Mn5CoNi (space group R3m), +1% biaxial strain in the (0001) plane by r2SCAN → cell volume per atom 11 Å³/atom
defect chalcopyrite CdAl2Se4 by r2SCAN+D3(BJ) → calculated energy gap 2.6 eV; vs measured: band gap 3.08 eV (13 K, optical energy gap)